First-principles data

1. SrCaFeGeO6 [F-43m]: DFT (PBEsol) calculated band gap 0.00 eV
2. cubic tin monophosphide: PBEsol+SOC calculated band gap 0.00 eV
3. Y3ScGa2Se6 [Cm]: DFT (PBEsol) calculated band gap 0.00 eV
4. Cd3SnSe4 [I-42m]: DFT (r2SCAN) calculated band gap 1.24 eV
5. Hf2Fe2RhPdAl2 [P-4m2]: mBEEF calculated band gap 0.00 eV
6. RbPuCO5 [P63/mmc]: LDA+U (remark: doubtful: it relaxed to a cell whose proportions differ from the given one's by over 8%) calculated band gap 3.55 eV
7. Si2AsP [Amm2]: DFT (r2SCAN) calculated band gap 0.00 eV
8. Cd2Al2SiGeO8F2 [C2], -2.4% uniaxial strain along [010], other dimensions held: hybrid DFT (HSE06) calculated band gap 4.65 eV
9. Co [P4132], -3.6% biaxial strain in the (001) plane: hybrid DFT (HSE06) calculated band gap 0.00 eV; vs experiment: unstrained Co (P63/mmc): band gap = 0 eV (a metal, no gap)
10. BeO [P42/mnm], -1% biaxial strain in the (001) plane: GW (G0W0 from PBEsol) calculated band gap 10.07 eV; vs experiment: unstrained BeO (wurtzite, P63mc): band gap = 10.6 eV
11. ZnO [R3m]: hybrid DFT (HSE06) calculated band gap 2.45 eV; vs experiment: ZnO (hexagonal): band gap = 3.3 eV (298 K, direct, approximate)
12. vacancy-ordered double perovskite cesium tellurium bromide, uniaxially strained by +1.5% along [001], zero transverse strain: r2SCAN0 calculated band gap 3.61 eV; vs experiment: unstrained Cs2TeBr6 (Fm-3m): optical gap = 2.2 eV (optical)
13. Mg4HgPbSe4Te2 [Cm]: SCAN+rVV10 calculated band gap 1.26 eV
14. AuGaSeTe [R3m]: HSE06+D3(BJ) (remark: doubtful: it relaxed to a cell whose proportions differ from the given one's by over 8%) calculated band gap 0.00 eV
15. CrPTe3 [C2/m], +2% biaxial strain in the (001) plane: rev-vdW-DF2 calculated band gap 0.00 eV
16. PbCdF4 [P4/mmm]: rSCAN calculated band gap 3.44 eV
17. SrAl2O4 [Ama2]: r2SCANh calculated band gap 5.33 eV; vs experiment: SrAl2O4 (P21): optical gap = 6.5 eV (onset of fundamental absorption in VUV spectra)
18. NbHfB2 [Amm2], in the unit cell of NbMoB2: OFR2 calculated band gap 0.00 eV
19. Mg2Sc6O [Fm-3m], (110) in-plane biaxial strain of -3%: hybrid DFT (HSE06) calculated band gap 0.00 eV
20. C6H16B2Cl4N2 [P-1], (001) in-plane biaxial strain of +3%: HSE06+D3 calculated band gap 7.41 eV
21. barium manganese tungstate [I4/mmm]: hybrid DFT (HSE06) (remark: not the ground state) calculated band gap 2.05 eV
22. monoclinic yttrium niobate, +2.25% shear deformation between [100] and [010]: TASK calculated band gap 4.70 eV; vs experiment: unstrained YNbO4 (C2/c): optical gap = 4.4 eV (luminescence excitation spectrum)
23. Be2Cd3Se4Te [Imm2]: DFT (PBEsol) calculated band gap 0.58 eV
24. C6H12N2PdS4 [P-1], pressurized to 1.5 GPa: HSE06+D3 calculated band gap 3.34 eV